First-principles data

According to PBEsol+DMFT, chromium on the nickel site in B2 nickel monoaluminide (No. 221) (25% Cr) has a largest persistent d-electron local moment in the paramagnet of 0.468 μ_B and a max. d-shell μ_inst of 1.973 μ_B. At the HSE06 level, indium on the cadmium site in Rb2CaCdF6 (No. 225) (1 in 4) shows a calculated largest spacing between adjacent energy levels near the Fermi level of 5.178 eV, a calculated energy gap between occupied and unoccupied states of 0.973 eV, a total magnetic moment per cell of 1 μ_B and a largest local magnetic moment (spin contribution) of 0.281 μ_B. At the HSEsol level, a two-dimensional (2D) nanosheet of ZrPtSe4 (No. 12) (1 layer) shows a calculated direct gap Eg,dir of 1.194 eV. According to optB86b-vdW, KLaYMnO5 (No. 44) has a density of electronic states g(E) within roughly 0.4 eV on either side of the Fermi level of 0.183 states/eV per atom, an electron spin polarization in an energy window around EF of 90.21 % and a largest local magnetic moment (spin contribution) of 3.579 μ_B. According to r2SCAN, the (001) surface of KGaH2 (Cmcm) (9.0 Å film) has a calculated direct gap Eg,dir of 0.902 eV. At the r²SCAN+rVV10 level, a (100)-oriented Co3Ga surface (No. 139) (5.4 Å film) shows a surface energy of 2.22 J m-2. According to HSE06, TaNbWRu (No. 216) has a calculated bandgap energy of 0.00 eV. According to r2SCAN, a (110)-oriented Sc2PtPd surface (No. 225) (11.5 Å film) has a work function φ of 3.61 eV. At the PET-OMat-S (machine-learned potential) level, ZrTiCoPd (No. 99) (remark: without LO-TO splitting) shows an ω_max(Γ) of 251 cm^-1. According to PBEsol, a (110)-oriented Y2ZnIn surface (No. 123) (12.7 Å film) has a surface energy of 1.16 J m-2. According to HSE06, a (11-20)-oriented Cd3Hg2SeTe4 surface (No. 160) (4.5 Å film) has an ionization potential (IP) of 5.74 eV. According to HLE16, neutral selenium on the phosphorus site in a sheet of ZnPSeS2 (30-atom cell) (remark: doubtful: the cell, or its vacuum, may be too small for this result) has a work function φ of 6.85 eV. According to SevenNet-l3i5 (machine-learned potential), Sr2TaNbO6 (No. 225) has a formation energy of -2.82 eV atom⁻¹. At the HSE06 level, a (11-20)-oriented LiMgH3 surface (No. 148) (7.4 Å film) shows a calculated direct gap Eg,dir of 4.568 eV. According to r²SCAN+SOC, Hf substituting for In in Ti2InN (P63/mmc) (25% Hf) has a density of electronic states g(E) within roughly 0.4 eV on either side of the Fermi level of 0.612 states/eV per atom. According to HSE06, CaTl2O4 (No. 63) has a lattice constant a of 3.326 Å, a unit-cell parameter b of 11.03 Å and a unit-cell edge length c of 10.48 Å. When it is measured, a = 3.325, b = 11.022, c = 10.479 Å (diffraction, on the paper's own axes). According to rev-vdW-DF2, a two-dimensional (2D) nanosheet of WSeTe (No. 12) (2 layers) has a density of electronic states g(E) within roughly 0.2 eV on either side of the Fermi level of 0.269 states/eV per atom. According to r2SCAN, a (010) thin film of Zr2ZnAl (about 8 Å thick (on the ordered crystal's own axes), with Ga for the outermost Al) has a work function φ of 3.31 eV. According to rVV10, V2MoSe6 (P-1) has a density of electronic states g(E) within roughly 0.4 eV on either side of the Fermi level of 0.497 states/eV per atom. According to PBEsol, a (100)-oriented BaIrPtGa2 surface (No. 129) (6.6 Å film) has a work function φ of 3.63 eV. At the PBEsol level, calcium on the lanthanum site in LaYAuSi3 (No. 69) (1 in 4) shows a density of electronic states g(E) within roughly 0.4 eV on either side of the Fermi level of 0.354 states/eV per atom. According to LDA, a (100)-oriented CrB-type vanadium monoboride surface (6.0 Å film) has a surface energy of 4.96 J m-2. According to LDA, a two-dimensional (2D) nanosheet of LaTlI (No. 164) (2 layers) has a cleavage energy Ecl of 0.12 J m-2. According to r²SCAN+SOC, the (110) surface of WMoPt4 (P4/mmm) (7.8 Å film) has a work function φ of 5.01 eV. According to PBEsol, a (110)-oriented Ag3GeS4 surface (No. 31) (10.2 Å film) has a surface energy of 0.19 J m-2. At the HISS level, the (100) surface of Pb3Sn2S3Se2 (I4mm) (8.4 Å film) shows an ionization potential (IP) of 4.97 eV. According to r²SCAN+SOC, the (10-10) surface of TaMoSi (P-62m) (17.9 Å film) has a density of electronic states g(E) within roughly 0.2 eV on either side of the Fermi level of 0.434 states/eV per atom. According to LDA, the (10-11) surface of KSnF3 (R-3) (21.4 Å film) has a CBM depth below vacuum of 1.51 eV. At the HSE12s level, Y2CoMnO6 (No. 14) shows a largest local magnetic moment (spin contribution) of 2.975 μ_B. At the r²SCAN+SOC level, Ag2InGa2Sn3 (No. 21) shows a density of electronic states g(E) within roughly 0.4 eV on either side of the Fermi level of 0.374 states/eV per atom. At the HSE12s level, a (10-10)-oriented TiMoSi surface (No. 189) (11.9 Å film) shows a calculated bandgap energy of 0.00 eV. At the HSE06 level, niobium on the molybdenum site (site 2 of 2) in V5Mo3 (No. 123) (1 in 12) shows a density of electronic states g(E) within roughly 0.4 eV on either side of the Fermi level of 0.930 states/eV per atom.